Simulation summary

| formula | symmetry | case | theory | remark | result | experimental value |
|---|---|---|---|---|---|---|
| tetragonal Ti12Cu3Ni | I4/mmm | - | HSE12s | - | calculated VBM–CBM gap 0.00 eV | - |
| tetragonal MnCoPd2Fe8 | I4mm | - | hybrid DFT (HSE06) | - | mean density of states in a window of roughly ±0.4 eV centred on E_F 0.380 states/eV per atom; spin polarisation near the Fermi level -46.01 %; highest spin moment of any atom 4.124 μB | - |
| trigonal InSnCu2 | P-3m1 | 25% unlike-species pairs, P-3m1 ordering | DFT (r2SCAN) | - | density 8.092 g/cm³; ⟨d_NN⟩ 2.597 Å; lattice parameter along the a axis 4.120 Å; unit-cell edge length c 20.14 Å | - |
| CaSr2RhO5 | Immm | - | DFT (r2SCAN) | - | density 5.153 g/cm³; ⟨d_NN⟩ 2.175 Å; lattice parameter along the a axis 3.716 Å; unit-cell parameter b 5.845 Å; unit-cell edge length c 11.82 Å; mean distance between the calcium site and the 10 closest atoms 2.800 Å | - |
| rhombohedral Al6C3N2 | R-3m | +0.5% uniaxial deformation along [1-100] | GAM | - | strain energy 0.124 meV atom⁻¹; uniaxial stress σ (positive in tension) 1.070 GPa | - |
| NiPd2Fe | P4/mmm | - | DFT-LDA | doubtful | average Fermi velocity 2.680 10⁵ m/s | - |
| AlAsO4 | C2 | - | DD-r2SCANH | - | calculated VBM–CBM gap 5.74 eV | - |
| trigonal NbCo2NiSi5 | P3m1 | - | hybrid DFT (HSE06) | doubtful: it includes the strain energy of another functional's geometry | ΔE_f -0.38 eV per atom | - |
| tetragonal ordered In0.5Ga0.5P0.25Sb0.75 | P-4m2 | - | N12 | - | bulk modulus B_0 51 GPa | - |
| RhN2 | Pnnm | -0.8% uniaxial strain along [010] | PBEsol+DMFT | - | calculated VBM–CBM gap 0.00 eV | - |
| Au2MoO4 | Fd-3m | - | LAK | - | m_e* 1.41 m0 | - |
| cubic MoCu3S4 | P-43m | at the lattice parameters of MoCu3Se4 | DFT-LDA | - | mean density of states in a window of roughly ±0.2 eV centred on E_F 0.899 states/eV per atom; spin polarisation near the Fermi level 14.30 %; highest spin moment of any atom 0.153 μB | - |
| monoclinic Ca4Ni4Al | C2/m | -0.75% (010) biaxial strain | DFT (r2SCAN) | - | lattice parameter along the a axis 10.52 Å; unit-cell parameter b 4.124 Å; unit-cell edge length c 8.829 Å; density 3.856 g/cm³; ⟨d_NN⟩ 2.585 Å; shortest Ni nearest-neighbour distance 2.295 Å | - |
| rhombohedral ordered In0.5Ga1.5NAs | R3m | P = 8 GPa | DFT (r2SCAN) | doubtful: the cell's symmetry or starting geometry may have kept it from a lower structure | cell volume per atom 16.6 Å^3/atom | - |
| trigonal Sb2SSe2 | P-3m1 | - | HSE12 | - | calculated VBM–CBM gap 0.52 eV | Sb2SSe2 (alloy, Pnma): band gap = 1.25 eV (nanostructure, optical absorption) |
| NaSbS2 | C2/m | +3% biaxial strain in the (001) plane | DFT (PBEsol) | doubtful | strain energy 11.48 meV atom⁻¹ | - |